{"compound": "Fe₈Co₇Ni", "space_group": "P4/mmm, no. 123", "system": "biaxially strained by -3% in the (001) plane, cell otherwise fixed", "method": "DFT-PBE", "nearest-neighbor distance averaged over all atoms [angstrom]": 2.413, "smallest first-neighbour distance of nickel [angstrom]": 2.432, "longest Ni bond length in the first coordination shell [angstrom]": 2.432}
{"compound": "Ta₅P₆", "space_group": "P6₃/mcm, no. 193", "system": "biaxially strained by +2.25% in the (101̄0) plane, cell otherwise fixed", "method": "DFT-PBEsol", "density of electronic states g(E) within roughly 0.4 eV on either side of the Fermi level [states/eV per atom]": 0.432, "energy difference ΔE with respect to the unstrained lattice [meV/atom]": 15.68, "average in-plane stress (tensile positive) [GPa]": 6.626}
{"compound": "Sc2PtPdBi2", "space_group": "R3m", "method": "DFT-PBE", "remark": "doubtful", "single-crystal elastic constant C44 [GPa]": 34.67, "Poisson's ratio (Voigt–Reuss–Hill average)": 0.321, "longitudinal wave speed c_L in a polycrystal [km s⁻¹]": 3.849, "transverse elastic wave velocity in the polycrystal [km s⁻¹]": 1.976, "θ_D from elastic constants [K]": 230.4}
{"compound": "Sn₂Si₆CGe₇", "space_group": "P3m1, no. 156", "method": "DFT-PBEsol", "unit-cell parameter a [angstrom]": 3.893, "c lattice constant [angstrom]": 26.05, "density [g/cm³]": 4.499, "nearest-neighbor distance averaged over all atoms [angstrom]": 2.341}
{"compound": "Cs₄TlNbBr₁₂", "space_group": "R3̄m, no. 166", "method": "SevenNet-l3i5 (machine-learned potential)", "ΔH_f [eV per atom]": -1.3}
{"compound": "K₆InAuS₄", "space_group": "R3̄, no. 148", "method": "PET-OMat-S (machine-learned potential)", "VRH shear modulus G [GPa]": 6.23, "polycrystalline Young's modulus (Hill) [GPa]": 16.45, "single-crystal elastic constant C11 [GPa]": 21.81, "single-crystal elastic constant C12 [GPa]": 10.83, "single-crystal elastic constant C13 [GPa]": 9.50, "single-crystal elastic constant C33 [GPa]": 35.80}
{"compound": "CdBiS₂Cl", "space_group": "Pnma, no. 62", "system": "-1% (100) biaxial strain", "method": "HSE06@PBE", "calculated bandgap [eV]": 2.9}
{"compound": "BePbF4", "space_group": "Pnma", "method": "rev-vdW-DF2", "longest Pb bond length in the first coordination shell [angstrom]": 2.457}
{"compound": "Sc₂InGaSe₆", "space_group": "P6̄m2, no. 187", "method": "MACE-MPA-0 (machine-learned potential)", "ΔH_f [eV per atom]": -0.9}
{"compound": "Ge", "space_group": "I4/mmm, no. 139", "lab value": "Ge (diamond cubic, Fd-3m): density = 5.36 g/cm³", "method": "DFT-PBEsol", "density [g/cm³]": 4.981, "nearest-neighbor distance averaged over all atoms [angstrom]": 2.448, "unit-cell parameter a [angstrom]": 6.947, "c lattice constant [angstrom]": 4.013, "average distance from the Ge site to its 4 nearest neighbors [angstrom]": 2.465}
{"compound": "ZrTiS4", "space_group": "Pmmn", "method": "DFT-PBE", "effective mass of electrons [m_0]": 1.27}
{"compound": "Tl₂TeCl₆", "space_group": "Fm3̄m, no. 225", "system": "+0.75% (001) biaxial strain", "method": "DFT (LDA)", "calculated minimum direct band gap [eV]": 2.411}
{"compound": "Pt₃Cd₃Zn₂", "space_group": "Pmm2, no. 25", "method": "DFT-PBEsol", "density [g/cm³]": 13.54, "nearest-neighbor distance averaged over all atoms [angstrom]": 2.780, "unit-cell parameter a [angstrom]": 4.489, "lattice constant b [angstrom]": 5.701, "c lattice constant [angstrom]": 5.049, "mean first-shell distance ⟨R⟩ for the Zn site [angstrom]": 2.792}
{"compound": "WMoS₂Se₂", "space_group": "P6̄m2, no. 187", "lab value": "WMoS2Se2 (alloy, P63/mmc): optical gap = 1.74 eV (nanostructure, UV-Vis absorbance)", "method": "DFT (LDA)", "calculated minimum direct band gap [eV]": 1.165}
{"compound": "ordered Sn₀.₃₇₅Si₀.₆₂₅", "space_group": "R3m, no. 160", "system": "+2% (0001) biaxial strain", "method": "DFT-PBE", "perpendicular strain ε_⊥ along the (0001) normal [%]": -0.814}
{"compound": "Sc2O2Se", "space_group": "I4/mmm", "method": "DFT-PBEsol", "V/N [Å3/atom]": 14}